Simulation summary

crystal	space group	system	functional	remark	result	experimental value
ordered Hf$_{0.6}$Zr$_{0.4}$Se$_{2}$	-	neutral hafnium on the zirconium site in a sheet, 30-atom cell	HSE06	-	ionization potential 6.0 eV	-
K3HWOS4	Pmn21	I substituting for S (site 2 of 3), 1 in 16	AM05	-	cell spin magnetic moment 1 Bohr magnetons; max. atomic spin moment m$_{s}$ 0.517 Bohr magnetons	-
ZnMoO$_{4}$	P2/c, #13	palladium replacing zinc, 1 in 4	HSE06	-	computed max. energy gap near E$_{F}$ 2.167 eV; computed occupied-unoccupied gap 2.167 eV; cell spin magnetic moment 2 Bohr magnetons; max. atomic spin moment m$_{s}$ 1.378 Bohr magnetons	undoped ZnMoO4 (wolframite, P2/c): band gap = 3.22 eV
alpha-V2O5	Pmmn	(100) surface, 5.3 Å film	HSE06	-	computed band-gap energy 4.4 eV	bulk V2O5 (Pmmn): band gap = 2.24 eV (single crystal)
CaZrV$_{2}$O$_{8}$	I-4m2, #119	hafnium replacing vanadium (site 1 of 2), 1 in 6	r²SCAN+rVV10	-	cell spin magnetic moment 1 Bohr magnetons; max. atomic spin moment m$_{s}$ 0.113 Bohr magnetons	-
Sn$_{3}$Ge$_{2}$Si	I-4m2, #119	-	PET-OMat-S (machine-learned potential)	without LO-TO splitting	top zone-centre optical mode 320 cm^-1	-
In3GaP4	I-42m	(100) surface, 11.5 Å film	r²SCAN+D3(BJ)-ATM	-	computed band-gap energy 1.5 eV	In0.75Ga0.25P (P63mc): band gap = 1.6 eV (nanostructure, 10 K, photoluminescence assigned to band-to-band emission)
ScIrBi	F-43m, #216	neutral scandium on the iridium site, 24-atom cell	HSE06	-	electronic density of states near the Fermi level (within about 0.4 eV) 0.481 states/eV per atom	-
BeCdHg6Se8	P-42m	neutral Se vacancy (next to 1 Be), 32-atom cell	PBEsol	-	maximum host-atom displacement Δr$_{max}$ 0.882 Å	-
Sc$_{4}$Rh$_{2}$PdZn	R-3m, #166	neutral palladium on the rhodium site, 32-atom cell	PBEsol	-	electronic density of states near the Fermi level (within about 0.4 eV) 0.613 states/eV per atom	-
NbCrN	P4/nmm	-	r²SCAN+rVV10	-	volume per atom 11 Å3/atom	volume = 11.36 Å³/atom (diffraction)
ordered Mg$_{0.5}$Cd$_{0.5}$Se$_{0.75}$Te$_{0.25}$	Cm, #8	mercury replacing cadmium (next to 4 Se), 1 in 8	r2SCAN	-	lattice constant a 14.47 Å; cell length b 4.368 Å; c-axis lattice parameter 7.513 Å; average distance from the impurity site to the 4 nearest atoms 2.703 Å; ΔV/V (per-atom volumes) 0.160 %	-
HfTa$_{2}$Nb$_{2}$	-	thin film exposing the (0001) face, about 10 Å thick (on the ordered crystal's own axes), with V for the outermost Ta	HSE06	-	computed band-gap energy 0.0 eV	-
CsRbAuP	Amm2, #38	neutral gold-site vacancy, 32-atom cell	r²SCAN0	-	cell spin magnetic moment 1 Bohr magnetons; max. atomic spin moment m$_{s}$ 0.271 Bohr magnetons	-
MnPdTe$_{4}$	C2/m, #12	-	r2SCAN	doubtful	VRH shear modulus G 13.96 GPa; Young's modulus (Voigt–Reuss–Hill average) 36.93 GPa; Poisson's ratio (Hill) 0.322; aggregate compressional wave velocity V$_{P}$ 2.744 km/s; S-wave velocity of the polycrystalline material 1.405 km/s; elastic Debye temperature θ$_{D}$ 157.6 K	-
Pb5HgSe6	C2/m	-	HSE06	doubtful: it includes the strain energy of another functional's geometry	heat of formation -0.5 eV atom⁻¹	-
Ag2SO3	P21/c	Bi substituting for S, 1 in 8	WC	-	computed max. energy gap near E$_{F}$ 1.807 eV; computed occupied-unoccupied gap 0.000 eV	undoped Ag2SO3 (P21/c): optical gap = 3.31 eV (powder, UV-vis diffuse reflectance)
ordered Zn$_{0.5}$Cd$_{0.5}$Te	R3m, #160	antimony replacing zinc, 1 in 7	PBEsol	-	substitution energy E$_{sub}$ 2.1 eV	-
Ba4La3YTe8	R-3m	Sr substituting for Ba (site 1 of 2), 1 in 8	PBEsol	-	substitution energy E$_{sub}$ 0.4 eV	-
Pt$_{6}$Ni$_{5}$Al	C2/m, #12	(100) slab, 12.9 Å film	HSE12	-	total magnetic moment per atom 0.6 μB/atom	-
CoPd$_{5}$HfGe$_{4}$	Amm2, #38	-	AM05	-	electronic density of states near the Fermi level (within about 0.4 eV) 0.458 states/eV per atom	-
YHBrI	R3m, #160	neutral yttrium self-interstitial, 28-atom cell	LDA	doubtful	cell spin magnetic moment 0.462 Bohr magnetons; max. atomic spin moment m$_{s}$ 0.079 Bohr magnetons	-
Ti$_{5}$Te$_{8}$	C2/m, #12	neutral titanium self-interstitial, 26-atom cell, Te-rich	optB88-vdW	doubtful: it includes the strain energy of another functional's geometry	E$_{f}$ 1.7 eV	-
ZrRhNiIn	F-43m, #216	silver replacing indium, 1 in 8	r2SCAN	-	substitution energy E$_{sub}$ 1.1 eV	-